First-principles data

PbBAsO5 (P31)
functional: r2SCAN meta-GGA
band gap pressure coefficient: 6.7 meV/GPa
theoretical volumetric deformation potential of the energy gap: -0.60 eV
bulk modulus (K): 89.5 GPa

FrGaGe (P-6m2)
functional: r2SCAN meta-GGA
ε2^inter(0.5 eV): 9.0
ε2^inter(0.75 eV): 20
ε2^inter(1 eV): 21
ε2^inter(1.25 eV): 12
ε2^inter(1.5 eV): 8.8
ε2^inter(2 eV): 6.3

La3O3S (R-3)
functional: r2SCAN shifted to the HSE06 gap
ordinary refractive index at 589 nm: 1.99
refractive index n in the crystallographic c direction at λ = 589 nm: 2.34

CaMgNi2In4 (Amm2)
functional: r2SCAN meta-GGA
450 nm reflectance: 56 %
550 nm reflectance: 55 %
633 nm reflectance: 52 %
650 nm reflectance: 52 %

TaMnGa (Imma)
functional: r2SCAN meta-GGA
nearest-neighbour Mn–Mn distance: 2.46 angstrom
NN Mn–Ga separation: 2.51 angstrom
NN Ta–Ga separation: 2.92 angstrom

tachyhydrite (CaMg2Cl6·12H2O)
functional: r2SCAN+rVV10
stiffness coefficient c11: 30.4 GPa
stiffness coefficient c12: 23.2 GPa
stiffness coefficient c13: 9.1 GPa
stiffness coefficient c33: 16.7 GPa
stiffness coefficient c44: 3.7 GPa
stiffness coefficient c14: 0.3 GPa

SiSeS (P21/c)
functional: r2SCAN+rVV10 shifted to the HSE06 gap
a-axis refractive index at 589 nm: 2.23
n (E ∥ b, λ = 589 nm): 2.38
refractive index along c* at a wavelength of 589 nm: 2.47

Ba2Rh3AuSn4 (P-4m2)
functional: r2SCAN meta-GGA
mean Bader atomic volume of barium: 25.5 Å3
mean Bader atomic volume of rhodium: 24.1 Å3
mean Bader atomic volume of gold: 25.3 Å3
mean Bader atomic volume of tin: 23.0 Å3

europium oxyiodide (P4/nmm)
functional: r2SCAN+rVV10
ε2^inter(3 eV): 0.44
ε2^inter(5 eV): 2.0

KNaMoF6 (P-31c)
functional: r2SCAN+U shifted to the HSE06 gap
ordinary refractive index at 589 nm: 1.47
refractive index n in the crystallographic c direction at λ = 589 nm: 1.46

La5Ag4Au (P4/mmm)
functional: r2SCAN meta-GGA
mean Bader atomic volume of lanthanum: 24.5 Å3
mean Bader atomic volume of silver: 30.5 Å3
mean Bader atomic volume of gold: 31.6 Å3

TlCdVO4 (P21/m)
functional: r2SCAN+rVV10
hole DOS effective mass: 2.3 m_e
NV (300 K): 8.7e+19 cm⁻³
energy separation between the two highest valence bands: 0.15 eV

C4H16I4N2O2Pb (P21/c)
functional: r2SCAN+rVV10
stiffness coefficient c44: 7.8 GPa
stiffness coefficient c55: 6.1 GPa
stiffness coefficient c66: 6.4 GPa
stiffness coefficient c15: -0.1 GPa
stiffness coefficient c25: -0.3 GPa
stiffness coefficient c35: 1.6 GPa

La2YZrAs4 (P2/m)
functional: r2SCAN+rVV10
As 4s orbital occupancy per atom: 1.5
occupied As 4s band center relative to the Fermi level: -10.73 eV
As 4p orbital occupancy per atom: 3.8
occupied As 4p band center relative to the Fermi level: -2.76 eV

half-Heusler LuNiBi
functional: r2SCAN shifted to the HSE06 gap + spin-orbit coupling
RI (long-wavelength limit): 4.40
electronic contribution to the dielectric constant: 19.4
index of refraction n for 589 nm light: 4.58
direct absorption onset at α = 1 μm⁻¹: 0.77 eV
theoretical absorption onset relative to the band gap: 0.63 eV
direct absorption onset at α = 10 μm⁻¹: 1.20 eV

BaRhAl4Si2 (P4/mmm)
functional: r2SCAN meta-GGA
450 nm reflectance: 49 %
550 nm reflectance: 50 %
633 nm reflectance: 51 %
650 nm reflectance: 50 %

Cs2Cu2P6O18·8H2O (P-1)
functional: r2SCAN shifted to the HSE06 gap
refractive index at 589 nm for light polarized at 46° to b: 1.49
refractive index n in the crystallographic c direction at λ = 589 nm: 1.50
refractive index n at 27° from [100] (λ = 589 nm): 1.53

Ca2PtAuN (P4/mmm)
functional: r2SCAN meta-GGA
remark: metallic, and in good metals electrons carry most of the heat
K/G: 2.05
longitudinal elastic wave velocity (vl): 4.10 km s⁻¹
transverse sound velocity: 2.23 km s⁻¹
average elastic wave velocity vm: 2.49 km s⁻¹
θD: 276 K
κ_min: 0.66 W/(m K)

Hg3S2I2 (Imma)
functional: HSE06 hybrid DFT
theoretical energy gap: 2.42 eV
observed: optical gap = 2.25 eV (taken as an indirect gap, at 298 K, by diffuse reflectance)

Sr5Ta4O15 (P-3c1)
functional: r2SCAN meta-GGA
bulk elastic modulus: 138 GPa

Li3Tl3CdI8 (R-3m)
functional: r2SCAN+rVV10
E above hull: 38 meV per atom
E_coh: 2.61 eV/atom
crystallographic density Dx: 5.54 g/cm3
heat of formation with spin-orbit effects included: -0.906 eV/atom

FrBiSe2 (R-3m)
functional: r2SCAN shifted to the HSE06 gap + spin-orbit coupling
RI (long-wavelength limit): 3.14
electronic contribution to the dielectric constant: 9.83
index of refraction n for 589 nm light: 3.77
static electronic birefringence: 0.327
Δn at 589 nm: 0.531
direct absorption onset at α = 1 μm⁻¹: 1.48 eV

Ca2MnNi3As4 (P-4m2)
functional: r2SCAN meta-GGA
cell volume per atom: 16.9 Å³ per atom

Y4ZnPSe2 (P2/m)
functional: r2SCAN meta-GGA
ε′(633 nm): 0.77
optical dielectric constant (imaginary part, 633 nm): 6.8

Y3AlTe (C2/m)
functional: r2SCAN+rVV10
4d-projected local density of states at the Fermi level per eV per yttrium atom: 0.61
3p-projected local density of states at the Fermi level per eV per aluminum atom: 0.22
5s-projected local density of states at the Fermi level per eV per tellurium atom: 0.006
5p-projected local density of states at the Fermi level per eV per tellurium atom: 0.061

potassium pyrosulfate (C2/c)
functional: GW (G0W0 from r2SCAN)
theoretical energy gap: 9.53 eV

Pb2CdO2ICl (Cm)
functional: r2SCAN+rVV10
me* at 8° from a: 0.35 m_e
conduction-band effective mass along b: 0.41 m_e
effective electron mass at 8° to the ab-plane normal: 2.0 m_e

Na2Li2CoTeO6 (C2)
functional: r2SCAN+U
net magnetization: 0.00 μ_B/atom

Nb2RuTe4 (C2/m)
functional: r2SCAN meta-GGA
shear modulus: 48.7 GPa
Young's modulus: 124 GPa
Poisson's ratio (μ): 0.27
crystallographic density Dx: 8.18 g/cm3
bulk modulus (K): 87.8 GPa
AU: 0.77

BiInO2 (R-3m)
functional: r2SCAN meta-GGA
theoretical E_gap with SO coupling: 0.00 eV

YSO (Pnma)
functional: r2SCAN meta-GGA
mean Bader atomic volume of yttrium: 12.2 Å3
mean Bader atomic volume of silicon: 2.8 Å3
mean Bader atomic volume of oxygen: 14.3 Å3

PbHBrF2 (P21/m)
functional: r2SCAN meta-GGA
Vzz(Pb): -9.07 ×10²¹ V/m²
(Vxx − Vyy)/Vzz at the Pb site: 0.99
Vzz(H): 2.50 ×10²¹ V/m²
(Vxx − Vyy)/Vzz at the H site: 0.00
absolute value of eQV_zz/h at the hydrogen nucleus: 0.172 MHz
frequency of the uppermost H NQR line: 0.129 MHz